Computed values

Cr1 Ge1 O3 (space group No. 2) | r2SCAN meta-GGA | largest single-site spin moment (m$_{max}$): 3.640 μB
Hf1 O6 Sn1 Sr2 (space group No. 225), external pressure of 3 GPa | DFT (PBEsol) | cell volume per atom: 13 Å³ per atom
Ag1 Cu1 Ru1 (space group No. 156) | PET-OMat-S (machine-learned potential) | lowest Γ-point phonon frequency excluding acoustic modes (imaginary reported as negative): 74.62 cm-1
Ir1 Ru1 (space group No. 123) | DFT (PBE) | cell volume per atom: 14 Å³ per atom
ordered Hf$_{0.5}$Zr$_{0.5}$TiN (space group No. 4) | r2SCAN meta-GGA | N(E) within ~0.4 eV of E$_F$: 0.464 states/eV per atom
Br1 Cu1 Mg1 Sb1 (space group No. 123) | PET-OMat-S (machine-learned potential) | C11: 46.12 GPa | C12: 50.98 GPa | C13: 23.58 GPa | C33: 142.5 GPa | C44: 15.11 GPa
ZrTi3Te4P2, sheet, +1.5% biaxial strain in its plane | DFT (PBE) | N(E) within ~0.2 eV of E$_F$: 0.402 states/eV per atom
ordered Ta$_{0.5}$Nb$_{0.5}$MoAl$_6$ (space group No. 47) | MACE-MPA-0 (machine-learned potential) | G$_{Hill}$: 100.6 GPa | VRH Young's modulus: 249.2 GPa | Poisson's ratio (Voigt–Reuss–Hill average): 0.238 | speed of sound (longitudinal, polycrystalline): 7.317 km s⁻¹ | transverse wave speed c$_T$ in a polycrystalline solid: 4.289 km s⁻¹ | Debye temperature Θ$_D$ from the average sound velocity: 574.3 K
Al3 Ga2 In1 P6 (space group No. 6) | DFT (PBEsol) | mass density: 3.421 g/cc | average nearest-neighbor distance: 2.374 angstrom | lattice parameter a: 5.511 angstrom | length of lattice vector b: 3.907 angstrom | unit-cell edge length c: 11.75 angstrom | conventional unit-cell parameter β: 90.02 °
rutile TiO2 (space group P42/mnm) | WC | calculated minimum direct energy gap: 1.812 eV [observed: smallest direct gap = 3.2 eV (rutile)]
Ni6 O7 Rb2 (space group No. 58) | r2SCAN meta-GGA | magnetization M: 0.0 μ_B/atom
SnS, sheet | r2SCAN meta-GGA | electron affinity χ: 3.0 eV
HfC (hafnium carbide) (space group No. 194) | rSCAN (remark: doubtful: it includes the strain energy of another functional's geometry) | formation enthalpy: -0.9 eV/atom [observed: HfC (Fm-3m): formation enthalpy = -209.6 kJ/mol]
Ag3SnP7 (space group P21/m) | DFT-LDA | cell volume per atom: 19 Å³ per atom [observed: volume = 19.82 Å³/atom (diffraction)]
ScTaO$_4$ (scandium tantalate) (space group No. 115) | MS2 | harmonic mean of the directional hole effective masses: 1.254 m₀
ordered Mg$_{0.5}$Zn$_{0.5}$Se (space group No. 160), +1.5% uniaxial deformation along [0001] | DFT (PBE) | cell volume per atom: 25 Å³ per atom